* Pt2AgCu3 (P4/mmm): DFT-r2SCAN D(E) averaged from about 0.2 eV below to about 0.2 eV above EF 0.429 states/eV per atom, unscreened plasma energy averaged over polarisation directions 6.832 eV, in-plane Drude plasma frequency 6.980 eV, free-carrier plasma energy in the c direction 6.528 eV, mean ρ0 × λ over crystal directions 8.767 10⁻¹⁶ Ω m², ab-plane ρ × λ 8.067 10⁻¹⁶ Ω m²
* Cd4HgSe5 (R3m), at 8 GPa: r2SCAN+D4 calculated min. direct gap 0.693 eV
* Mn6Bi3Se2S (C2/m): PBEsol+DMFT (remark: not the ground state) largest paramagnetic-state d-shell local moment at long times 4.065 μ_B, largest unscreened (instantaneous) d-shell local moment 4.138 μ_B
* Ti4AsSiN2 (P-6m2), on the lattice of Ti4AuSiN2: DFT-r2SCAN ⟨dNN⟩ 2.257 angstrom, average nearest-neighbor distance at the 12-coordinate As site 2.842 angstrom
* Zn2Sc2Zr (I4/mmm), on the lattice of Mg2Sc2Zr: DFT-PBEsol calculated electronic band gap 0.00 eV
* CoAgGaSe2S (P1): PBEsol+SOC (remark: not the ground state) net magnetic moment μ 0.48 μB per atom
* zinc-blende MgSe (F-43m), +2.4% biaxial strain in the (111) plane: DFT-r2SCAN lattice parameter a 5.999 angstrom, ρ_calc 3.181 g cm⁻³, ⟨dNN⟩ 2.577 angstrom, shortest Mg nearest-neighbour distance 2.577 angstrom, maximum first-shell Mg–neighbour separation r_max 2.605 angstrom, out-of-plane strain normal to (111) -1.805 % [observed: unstrained MgSe (rock salt, Fm-3m): density = 4.21 g/cm³]
* TaPd (P4/mmm): DFT (LDA) mean atomic volume 15.4 Å³/atom
* GaAl4Sb5 (I-4m2): DFT-r2SCAN mean atomic volume 29.4 Å³/atom
* CaFeCoSiP (Imm2): optB88-vdW mean atomic volume 14.7 Å³/atom
* Cu2MnSiS3Te (Cm): DFT (LDA) (remark: not the ground state) net magnetic moment μ 0.62 μB per atom
* Hg3Zn3S2Te4 (P3m1): MACE-MPA-0 (machine-learned potential) polycrystalline shear modulus in the Voigt-Reuss-Hill approximation 14.47 GPa, polycrystalline Young's modulus (Hill) 38.88 GPa, c11 59.21 GPa, c12 36.72 GPa, c13 26.05 GPa, c33 78.33 GPa
* cubic BAs (F-43m): DFT-r2SCAN polycrystalline shear modulus in the Voigt-Reuss-Hill approximation 136.8 GPa, polycrystalline Young's modulus (Hill) 310.9 GPa, c11 290.3 GPa, c12 68.18 GPa, c44 157.3 GPa, ω_max(Γ) of the simulation cell 739.1 cm-1 [observed: shear modulus = 128 GPa (zincblende, single crystal, averaged), Young's modulus = 388 GPa (cubic, single crystal), C11 = 285 GPa (cubic, single crystal, 298 K), C12 = 76 GPa (single crystal, 295 K, picosecond interferometry), C44 = 173 GPa (single crystal, 295 K, picosecond interferometry)]
* thortveitite (Sc2Si2O7): EV93 ⟨ε∞⟩ 3.448, n_avg (long-wavelength limit, mean over directions) 1.857 [observed: refractive index = 1.803 (at 589 nm, greatest principal value)]
* Al3BN4 (P-43m), -0.5% biaxial strain in the (110) plane: PET-OMat-S (machine-learned potential) strain energy 0.725 meV/atom, mean in-plane normal stress in the tension-positive convention -2.579 GPa
* thortveitite-type Co2As2O7, at 10 GPa: HISS highest spin magnetic moment among all atomic sites 2.714 μ_B
* Pb4At5I3 (Cm): rVV10 CBM effective mass 0.23 m_e
* InWO4 (Cmmm): DFT-PBEsol lowest optical phonon frequency at Γ (imaginary shown as negative) 99.14 cm-1
* NbZrCN (R3m), on the lattice of VZrCN: rVV10 calculated electronic band gap 0.00 eV
* Ni4AuSn3 (P4/mmm), on the lattice of Ni4AuGa3: DFT-HSE06 D(E) averaged from about 0.2 eV below to about 0.2 eV above EF 0.251 states/eV per atom
* pyrite-type SiO2, at 6 GPa: AM05 ε(0) 13.9 [observed: SiO2 (amorphous) at ambient pressure: static permittivity = 3.75 (300 K)]
* Sc2ZrO (P63/mmc): DFT-r2SCAN D(E) averaged from about 0.2 eV below to about 0.2 eV above EF 0.784 states/eV per atom
* La4Ti3O12 (R-3), +2.4% biaxial strain in the (11-20) plane, other dimensions held: DFT-PBEsol lowest optical phonon frequency at Γ (imaginary shown as negative) 60.36 cm-1, ⟨ε∞⟩ 6.029, n_avg (long-wavelength limit, mean over directions) 2.455
* Pb4SSe2Te (P4/mmm): DFT-PBEsol mean atomic volume 29.1 Å³/atom